v2-sregTM gives FeSn$_2$ (Fmmm, orthorhombic) a density of states within about 0.4 eV of the Fermi level of 0.406 states/eV per atom and a largest spin moment on one atom of 1.796 μB. In experiments on FeSn2 (I4/mcm), the ordered moment is 1.7 μB (for Fe, at 5 K).
LDA gives RuPt$_2$Al$_3$ (P4/mmm, tetragonal) a density of states within about 0.4 eV of the Fermi level of 0.254 states/eV per atom.
BEEF-vdW gives YCuSi (Cmcm) a density of states within about 0.4 eV of the Fermi level of 0.403 states/eV per atom.
PBEsol predicts that TiFe2Ga (Fm-3m) has a density of states within about 0.4 eV of the Fermi level of 0.901 states/eV per atom, a spin polarisation near the Fermi level of -53.62 %, a highest zone-centre vibration of the computed cell of 303.4 cm⁻¹ and a largest spin moment on one atom of 0.579 μB.
LDA gives Sc$_2$PdAuAg$_2$ (Amm2, orthorhombic) a density of states within about 0.4 eV of the Fermi level of 0.472 states/eV per atom.
LDA gives HfZrO2 (P321) a density of states within about 0.4 eV of the Fermi level of 0.085 states/eV per atom.
HSEsol gives Zr$_8$Fe$_3$Ni (P422, tetragonal) a density of states within about 0.4 eV of the Fermi level of 0.631 states/eV per atom.
r2SCAN gives Re$_2$CoSn$_3$ (Cmmm, orthorhombic) a density of states within about 0.4 eV of the Fermi level of 0.848 states/eV per atom.